First-principles data

| Crystal | Space group | System | Functional | Remark | Result | experiment |
|---|---|---|---|---|---|---|
| K3Cl2I | P-6m2 | - | HSE06@PBE | - | calculated direct gap E_g,dir 4.285 eV | - |
| Zr2HfN3 | Immm | - | r2SCAN | doubtful: it includes the strain energy of another functional's geometry | ΔE_f -2.00 eV per atom | - |
| WTaGe2Si2 | P4mm | - | PBEsol | - | ΔE_f -0.30 eV per atom | - |
| SnHfO3 | - | sheet | WC | - | electron affinity 2.01 eV | - |
| Hf2PbSiO8 | Pm | - | PET-OMat-S (machine-learned potential) | without LO-TO splitting | top zone-centre optical mode 831 cm^-1 | - |
| Y2Sc3N5 | I4/mmm | - | optB86b-vdW | - | ΔE_f -2.03 eV per atom | - |
| Ge4SSe3 | Pm | uniaxial [100] strain of +3.6% | r2SCAN | doubtful: it includes the strain energy of another functional's geometry | E_strain -1.653 meV atom⁻¹ | - |
| GeSi6C7 | I-4m2 | (100) biaxial strain, ε = -1% | PBE | - | cell parameter along the c axis 30.55 angstrom; crystal density 3.660 g/cm3; average nearest-neighbour interatomic distance 1.890 angstrom; shortest center-to-vertex distance in the Ge coordination polyhedron 1.951 angstrom; longest Ge–X distance (X = first-shell neighbor) 1.959 angstrom; lattice strain perpendicular to the (100) planes 0.314 % | - |
| CuBrI | P-4m2 | - | LDA | - | stiffness matrix element C33 35.78 GPa; stiffness matrix element C44 12.95 GPa | - |
| Al2PAs | P3m1 | - | BLYP | - | calculated band-gap energy 1.60 eV | - |
| CdCaF4 | P4/mmm | (100) biaxial strain, ε = -1.6% | PET-OMAD-S+D3(BJ) (machine-learned potential) | without LO-TO splitting | top zone-centre optical mode 408 cm^-1 | - |
| hcp K | P63/mmc | - | PET-OMAD-S (machine-learned potential) | - | atomic volume 71.0 Å³ per atom | K (Im-3m): volume = 72.23 Å³/atom (78 K, diffraction) |
| SnAg2 | R-3m | - | PBEsol | - | atomic volume 19.5 Å³ per atom | - |
| BaPbZr2O6 | P4/mmm | -3% uniaxial strain along [110] | LDA | - | atomic volume 14.0 Å³ per atom | - |
| Ag2ClBr | R-3m | - | PBE | - | minimum optical phonon frequency ω_min at the Γ point (imaginary modes negative) 16.74 cm^-1 | - |
| SnC7 | P-43m | - | PBE | - | ΔE_f 1.32 eV per atom | - |